DFT results

Q: What does r²SCAN give for HfN2Ti2 [Immm]?
A: The rigidity modulus is 142 GPa and the E-modulus is 348 GPa.

Q: What does vdW-DF3-opt2 give for LiNdSeTe5 [P21/m]?
A: The formation energy per atom is -0.72 eV per atom.

Task: estimate the vdW-DF-cx result for Na2PdSe2 [Cmc21].
Answer: formation energy per atom -0.80 eV per atom

Task: estimate the MPB, on r²SCAN with the gap of HSE06 result for Hf4Nb2O13 [Ima2].
Answer: shortest wavelength with anomalous dispersion in a waveguide 568 nm

Task: estimate the r²SCAN+rVV10 result for Ba3PbSe4 [Pm-3m].
Answer: B0 43 GPa

Q: What does r²SCAN give for AlGa2N3 [Imm2]?
A: The rigidity modulus is 119 GPa and the E-modulus is 297 GPa.

Q: What does r²SCAN with the coupling to phonons give for Hf5NbN6 [C2/m]?
A: The electronic heat capacity coefficient γel (r2SCAN functional) is 15.46 mJ/(mol K²).

Q: What does r²SCAN give for Al32O47 [P1]?
A: The rigidity modulus is 160 GPa and the E-modulus is 396 GPa.

Q: What does r²SCAN give for HfO2 [Pbcn]?
A: The rigidity modulus is 83 GPa and the E-modulus is 217 GPa.
When HfO2 (P21/c) is measured, the shear modulus is 109.2 GPa (powder, sonic resonance at room temperature). When HfO2 (monoclinic, P21/c) is measured, the Young's modulus is 240 GPa (298 K).

Q: What does perturbation theory (r²SCAN) give for tetragonal thallium indium diselenide (temperature: 600, bands: hse06, carriers: electrons, doping: 19)?
A: The electronic contribution to the dielectric constant as entered in AMSET is 8.4.

Q: What does r²SCAN+rVV10 give for BeGeLi2 [F-43m]?
A: The B0 is 63 GPa.

Task: estimate the Meep, on r²SCAN with the gap of HSE06 result for galena (PbS) [Fm-3m] (gap: HSE06, wavelength: 365, period: 50, width: 15, height: 150).
Answer: ER of the wire-grid polarizer (WGP) at 365 nm 47.3 dB and TM transmittance of the wire-grid polarizer at 365 nm 78 %